1. tetragonal In₂BiSb (space group P-4m2, no. 115): GGA-PBEsol elastic constant C44 20.75 GPa, isotropic Poisson ratio (VRH) 0.318, polycrystalline longitudinal sound velocity 3.072 km s⁻¹, transverse sound velocity vt of the polycrystalline aggregate 1.589 km s⁻¹, elastic Debye temperature θD 159.9 K
2. tetragonal V₈Ag (space group I4/mmm, no. 139): PET-MAD-S 1.6 (machine-learned potential) elastic constant C44 46.99 GPa, isotropic Poisson ratio (VRH) 0.360, polycrystalline longitudinal sound velocity 5.637 km s⁻¹, transverse sound velocity vt of the polycrystalline aggregate 2.639 km s⁻¹, elastic Debye temperature θD 368.6 K
3. hexagonal CaHgPH (space group P6₃mc, no. 186): SevenNet-l3i5 (machine-learned potential) elastic constant C44 28.01 GPa, isotropic Poisson ratio (VRH) 0.301, polycrystalline longitudinal sound velocity 4.062 km s⁻¹, transverse sound velocity vt of the polycrystalline aggregate 2.167 km s⁻¹, elastic Debye temperature θD 270.0 K
4. hexagonal LaAuPb (space group P6₃mc, no. 186): SevenNet-l3i5 (machine-learned potential) elastic constant C44 25.94 GPa, isotropic Poisson ratio (VRH) 0.371, polycrystalline longitudinal sound velocity 2.793 km s⁻¹, transverse sound velocity vt of the polycrystalline aggregate 1.264 km s⁻¹, elastic Debye temperature θD 140.1 K
5. trigonal ordered HgS₀.₂₅Se₀.₇₅ (space group P3m1, no. 156), on the lattice of Cd4SSe3: PET-OMat-S (machine-learned potential) elastic constant C44 12.11 GPa, isotropic Poisson ratio (VRH) 0.377, polycrystalline longitudinal sound velocity 2.998 km s⁻¹, transverse sound velocity vt of the polycrystalline aggregate 1.333 km s⁻¹, elastic Debye temperature θD 145.9 K
6. trigonal CdRhF₆ (space group P-31c, no. 163): MACE-MPA-0 (machine-learned potential) elastic constant C44 24.38 GPa, isotropic Poisson ratio (VRH) 0.275, polycrystalline longitudinal sound velocity 3.283 km s⁻¹, transverse sound velocity vt of the polycrystalline aggregate 1.829 km s⁻¹, elastic Debye temperature θD 246.7 K
7. trigonal YScAu₂Sn₂ (space group P3m1, no. 156): PET-MAD-S 1.6 (machine-learned potential) elastic constant C44 46.96 GPa, isotropic Poisson ratio (VRH) 0.282, polycrystalline longitudinal sound velocity 3.833 km s⁻¹, transverse sound velocity vt of the polycrystalline aggregate 2.111 km s⁻¹, elastic Debye temperature θD 248.0 K
8. cubic LiTaRuSi (space group F-43m, no. 216): r²SCAN elastic constant C44 138.6 GPa, isotropic Poisson ratio (VRH) 0.287, polycrystalline longitudinal sound velocity 5.853 km s⁻¹, transverse sound velocity vt of the polycrystalline aggregate 3.198 km s⁻¹, elastic Debye temperature θD 444.5 K
9. rhombohedral RbBiS₂ (space group R3m, no. 160): PET-OMat-S (machine-learned potential) elastic constant C44 17.45 GPa, isotropic Poisson ratio (VRH) 0.272, polycrystalline longitudinal sound velocity 3.510 km s⁻¹, transverse sound velocity vt of the polycrystalline aggregate 1.966 km s⁻¹, elastic Debye temperature θD 210.7 K
10. hexagonal Y₃CuAg₂Sn₃ (space group P-62m, no. 189): PET-MAD-S 1.6 (machine-learned potential) elastic constant C44 41.71 GPa, isotropic Poisson ratio (VRH) 0.309, polycrystalline longitudinal sound velocity 4.061 km s⁻¹, transverse sound velocity vt of the polycrystalline aggregate 2.137 km s⁻¹, elastic Debye temperature θD 251.8 K
11. Tl2Se (space group P-3m1), on the lattice of In2Se: MACE-MPA-0 (machine-learned potential) elastic constant C44 27.92 GPa, isotropic Poisson ratio (VRH) 0.358, polycrystalline longitudinal sound velocity 2.368 km s⁻¹, transverse sound velocity vt of the polycrystalline aggregate 1.112 km s⁻¹, elastic Debye temperature θD 121.8 K
12. trigonal CaB₂O₃F₂ (space group P31m, no. 157): GGA-PBEsol elastic constant C44 10.00 GPa
13. cubic MoCoIrGe (space group F-43m, no. 216): r²SCAN elastic constant C44 126.0 GPa, isotropic Poisson ratio (VRH) 0.354, polycrystalline longitudinal sound velocity 5.417 km s⁻¹, transverse sound velocity vt of the polycrystalline aggregate 2.577 km s⁻¹, elastic Debye temperature θD 364.2 K
14. rhombohedral HgBe₄Se₂Te₃ (space group R3m, no. 160): MACE-MPA-0+D3(BJ) (machine-learned potential) elastic constant C44 16.88 GPa, isotropic Poisson ratio (VRH) 0.343, polycrystalline longitudinal sound velocity 3.920 km s⁻¹, transverse sound velocity vt of the polycrystalline aggregate 1.918 km s⁻¹, elastic Debye temperature θD 229.7 K
15. tetragonal La₂Pt₄Al₃Si (space group P-4m2, no. 115): PET-OMat-S (machine-learned potential) elastic constant C44 43.38 GPa, isotropic Poisson ratio (VRH) 0.425, polycrystalline longitudinal sound velocity 3.784 km s⁻¹, transverse sound velocity vt of the polycrystalline aggregate 1.363 km s⁻¹, elastic Debye temperature θD 171.6 K
16. CdGa2PbAs4 (space group I-42m): r²SCAN elastic constant C44 39.72 GPa, isotropic Poisson ratio (VRH) 0.278, polycrystalline longitudinal sound velocity 4.076 km s⁻¹, transverse sound velocity vt of the polycrystalline aggregate 2.261 km s⁻¹, elastic Debye temperature θD 252.4 K
17. tetragonal OsMn₂Al₃ (space group P4/mmm, no. 123): SevenNet-0 (machine-learned potential) elastic constant C44 82.31 GPa, isotropic Poisson ratio (VRH) 0.316
18. Cu4FeAl5 (space group P4/mmm): MACE-MPA-0 (machine-learned potential) elastic constant C44 68.11 GPa, isotropic Poisson ratio (VRH) 0.347, polycrystalline longitudinal sound velocity 5.667 km s⁻¹, transverse sound velocity vt of the polycrystalline aggregate 2.744 km s⁻¹, elastic Debye temperature θD 392.3 K
19. rhombohedral Co₂NiAl₅ (space group R-3m, no. 166): MACE-MPA-0 (machine-learned potential) elastic constant C44 40.85 GPa, isotropic Poisson ratio (VRH) 0.331, polycrystalline longitudinal sound velocity 6.377 km s⁻¹, transverse sound velocity vt of the polycrystalline aggregate 3.205 km s⁻¹, elastic Debye temperature θD 444.6 K
20. rhombohedral Mg₃Ga₂O₆ (space group R3m, no. 160): MACE-MPA-0 (machine-learned potential) elastic constant C44 49.87 GPa, isotropic Poisson ratio (VRH) 0.356, polycrystalline longitudinal sound velocity 7.104 km s⁻¹, transverse sound velocity vt of the polycrystalline aggregate 3.358 km s⁻¹, elastic Debye temperature θD 498.2 K
21. Ti3V2 (space group R-3m): MACE-MPA-0 (machine-learned potential) elastic constant C44 28.76 GPa, isotropic Poisson ratio (VRH) 0.359, polycrystalline longitudinal sound velocity 5.250 km s⁻¹, transverse sound velocity vt of the polycrystalline aggregate 2.464 km s⁻¹, elastic Debye temperature θD 332.5 K [experimental value: Ti3V2 (alloy, Im-3m): Debye temperature = 258.5 K (calorimetric, low-temperature normal-state C/T against T^2)]
22. tetragonal La₆Sn₃N₂ (space group I4/mmm, no. 139): MACE-MPA-0 (machine-learned potential) elastic constant C44 15.84 GPa, isotropic Poisson ratio (VRH) 0.311, polycrystalline longitudinal sound velocity 3.367 km s⁻¹, transverse sound velocity vt of the polycrystalline aggregate 1.763 km s⁻¹, elastic Debye temperature θD 189.8 K
23. tetragonal NbCu₂Al (space group P4/mmm, no. 123): PET-OMat-S (machine-learned potential) elastic constant C44 114.3 GPa, isotropic Poisson ratio (VRH) 0.309
24. tetragonal Ti₂MoNi (space group P4/mmm, no. 123), on the lattice of Ti2MoPd: EAM (force field) elastic constant C44 68.15 GPa, isotropic Poisson ratio (VRH) 0.304, polycrystalline longitudinal sound velocity 5.266 km s⁻¹, transverse sound velocity vt of the polycrystalline aggregate 2.794 km s⁻¹, elastic Debye temperature θD 364.1 K
25. SrTl2P2 (space group P63/mmc): PET-OMAD-S+D3(BJ) (machine-learned potential) elastic constant C44 9.84 GPa, isotropic Poisson ratio (VRH) 0.331, polycrystalline longitudinal sound velocity 3.275 km s⁻¹, transverse sound velocity vt of the polycrystalline aggregate 1.646 km s⁻¹, elastic Debye temperature θD 185.5 K
26. trigonal Hf₂PtS₆ (space group P-3m1, no. 164): PET-OMat-S+D3(BJ) (machine-learned potential) elastic constant C44 17.26 GPa, isotropic Poisson ratio (VRH) 0.218
27. rhombohedral B₄P₃As (space group R3m, no. 160): GFN1-xTB (tight binding) elastic constant C44 121.3 GPa, isotropic Poisson ratio (VRH) 0.175, HV (empirical estimate) 20.18 GPa, polycrystalline longitudinal sound velocity 9.734 km s⁻¹, transverse sound velocity vt of the polycrystalline aggregate 6.110 km s⁻¹, elastic Debye temperature θD 869.2 K
28. rock-salt YSe (space group Fm-3m, no. 225): BLYP elastic constant C44 12.44 GPa, isotropic Poisson ratio (VRH) 0.330, polycrystalline longitudinal sound velocity 4.380 km s⁻¹, transverse sound velocity vt of the polycrystalline aggregate 2.209 km s⁻¹, elastic Debye temperature θD 251.1 K
29. tetragonal Sc₂ZrPd (space group P4/mmm, no. 123): PET-OMAD-S (machine-learned potential) elastic constant C44 50.24 GPa, isotropic Poisson ratio (VRH) 0.324, polycrystalline longitudinal sound velocity 4.547 km s⁻¹, transverse sound velocity vt of the polycrystalline aggregate 2.321 km s⁻¹, elastic Debye temperature θD 285.3 K
30. KMgBiI6 (space group P312): MACE-MPA-0 (machine-learned potential) elastic constant C44 2.79 GPa, isotropic Poisson ratio (VRH) 0.310, polycrystalline longitudinal sound velocity 1.842 km s⁻¹, transverse sound velocity vt of the polycrystalline aggregate 0.967 km s⁻¹, elastic Debye temperature θD 89.30 K
31. NaTi2Cl6 (space group P-31m): SevenNet-0 (machine-learned potential) elastic constant C44 5.14 GPa, isotropic Poisson ratio (VRH) 0.405, polycrystalline longitudinal sound velocity 2.966 km s⁻¹, transverse sound velocity vt of the polycrystalline aggregate 1.187 km s⁻¹, elastic Debye temperature θD 138.2 K
32. tetragonal UCuP₂ (space group P4/nmm, no. 129): SevenNet-0 (machine-learned potential) elastic constant C44 42.86 GPa, isotropic Poisson ratio (VRH) 0.328, polycrystalline longitudinal sound velocity 4.106 km s⁻¹, transverse sound velocity vt of the polycrystalline aggregate 2.077 km s⁻¹, elastic Debye temperature θD 272.0 K